Simulation summary

Within PBE+D3(BJ), NbTaS2Se2 (space group P3m1) (+1.5% biaxial strain in the (0001) plane) is found to have an atomic volume of 20 Å³/atom.
Within DFT-PBEsol, fcc Pt ((001)-plane biaxial strain: -0.8%) is found to have an atomic volume of 15 Å³/atom. As measured, unstrained Pt (Fm-3m) has a volume of 15.08 Å³/atom (diffraction).
InGa$_4$AlP$_6$ (space group R3, rhombohedral) was studied in MACE-MPA-0 (machine-learned potential), where its atomic volume equals 22 Å³/atom.
Tb$_2$Mn$_{14}$Ga$_3$C$_2$ (space group P$\bar{1}$, triclinic) was studied in DFT-PBE, where its atomic volume equals 13 Å³/atom.
Hf3Zr2N5 (space group R-3m) (-3% uniaxial strain along [010]) was studied in DFT-PBE, where its atomic volume equals 12 Å³/atom.
Within DFT-PBEsol, FePtNi (space group P3m1, trigonal) is found to have an atomic volume of 13 Å³/atom.
CuInHfTiO$_6$ (space group R3, rhombohedral) was studied in DFT-r2SCAN, where its atomic volume equals 12 Å³/atom.
AlCu (space group P4/mmm) (-2.25% uniaxial strain along [110]) was studied in DFT-PBE, where its atomic volume equals 13 Å³/atom. As measured, unstrained AlCu (C2/m) has a volume of 14.03 Å³/atom (diffraction).